Calculated properties

compound; space group; system; method; remark; result; expt.
ordered In₀.₂₅Ga₀.₂₅Al₀.₅N; Cm, monoclinic; -; optB88-vdW; -; "calculated largest eigenvalue gap in the neighborhood of the Fermi level 1.598 eV; calculated gap between the highest occupied and lowest unoccupied levels 1.598 eV"; -
alpha-Ga₂O₃; R3̄c, rhombohedral; neutral V_{O} defect, 40-atom supercell; r²SCAN; doubtful: the cell, or its vacuum, may be too small for this result; "calculated largest eigenvalue gap in the neighborhood of the Fermi level 2.737 eV; calculated gap between the highest occupied and lowest unoccupied levels 2.737 eV"; undoped Ga2O3 (α, corundum, R-3c): band gap 5.1 eV
rock-salt MgO; -; F_{O} defect, 6.25% F doping; HSE; doubtful: the moment doesn't fit the electron count, so bands are partly filled on this k-mesh; "calculated largest eigenvalue gap in the neighborhood of the Fermi level 5.555 eV; calculated gap between the highest occupied and lowest unoccupied levels 0.000 eV; total spin moment ms of the cell 0.750 μ_B; largest single-site spin moment (m_max) 0.018 μ_B"; undoped MgO (magnesia, Fm-3m): band gap 7.8 eV
HfSnO₄; Cmmm, orthorhombic; neutral Hf_{Sn} defect, 24-atom supercell; HSE06@PBE; -; "calculated largest eigenvalue gap in the neighborhood of the Fermi level 4.375 eV; calculated gap between the highest occupied and lowest unoccupied levels 4.375 eV"; -
Li₂SiMoTe₆; Cm, monoclinic; Se_{Te} defect (site 2 of 5), 1 out of 18; HSE; -; "calculated largest eigenvalue gap in the neighborhood of the Fermi level 0.644 eV; calculated gap between the highest occupied and lowest unoccupied levels 0.644 eV"; -
SnO₂; P3₂21, trigonal; neutral V_{O} defect, 27-atom supercell; HSE06@PBE; -; "calculated largest eigenvalue gap in the neighborhood of the Fermi level 3.233 eV; calculated gap between the highest occupied and lowest unoccupied levels 3.233 eV"; undoped SnO2 (rutile, P42/mnm): band gap 3.59 eV
AlBN2; Cm; -; HSE06@PBE; -; "calculated largest eigenvalue gap in the neighborhood of the Fermi level 4.255 eV; calculated gap between the highest occupied and lowest unoccupied levels 4.255 eV"; -
cuprite (Cu₂O); -; -; r²SCAN; -; "calculated largest eigenvalue gap in the neighborhood of the Fermi level 0.710 eV; calculated gap between the highest occupied and lowest unoccupied levels 0.710 eV"; band gap 2.17 eV (cuprite, single crystal, 1.2 K, optical absorption)
monoclinic HfO2; P21/c; -; GGA-PBEsol; -; "calculated largest eigenvalue gap in the neighborhood of the Fermi level 4.053 eV; calculated gap between the highest occupied and lowest unoccupied levels 4.053 eV"; band gap 5.7 eV (monoclinic)
BiSb₃SeTe₅; Cm, monoclinic; -; r2SCAN+D3(BJ); -; "calculated largest eigenvalue gap in the neighborhood of the Fermi level 0.330 eV; calculated gap between the highest occupied and lowest unoccupied levels 0.330 eV"; -
Li2WO4; Fd-3m; -; HSE06@PBE; -; "calculated largest eigenvalue gap in the neighborhood of the Fermi level 6.561 eV; calculated gap between the highest occupied and lowest unoccupied levels 6.561 eV"; Li2WO4 (R-3): optical gap 3.5 eV (indirect allowed Tauc fit, UV-Vis Kubelka-Munk Tauc plot)
ordered W₀.₇₅Mo₀.₂₅O₃; P4mm, tetragonal; N_{O} defect (site 5 of 6), 4.17% N doping; HSE03; -; "calculated largest eigenvalue gap in the neighborhood of the Fermi level 0.551 eV; calculated gap between the highest occupied and lowest unoccupied levels 0.321 eV; total spin moment ms of the cell 1 μ_B; largest single-site spin moment (m_max) 0.417 μ_B"; -
Ga8Se5S3; Cm; neutral Se vacancy (site 1 of 5), 32-atom cell; DFT-LDA; -; "calculated largest eigenvalue gap in the neighborhood of the Fermi level 0.266 eV; calculated gap between the highest occupied and lowest unoccupied levels 0.266 eV"; -
ordered Sn₀.₂Si₀.₈C; P3m1, trigonal; -; rev-vdW-DF2; -; "calculated largest eigenvalue gap in the neighborhood of the Fermi level 0.895 eV; calculated gap between the highest occupied and lowest unoccupied levels 0.895 eV"; -
α-quartz SiO₂; -; -; GGA-PBE; -; "calculated largest eigenvalue gap in the neighborhood of the Fermi level 5.894 eV; calculated gap between the highest occupied and lowest unoccupied levels 5.894 eV"; band gap 9.0 eV (quartz, approximate)
ordered PbS₀.₂₅Se₀.₇₅; P4/mmm, tetragonal; neutral Se_{S} defect, 32-atom supercell; HSE06@PBE; -; "calculated largest eigenvalue gap in the neighborhood of the Fermi level 0.632 eV; calculated gap between the highest occupied and lowest unoccupied levels 0.632 eV"; -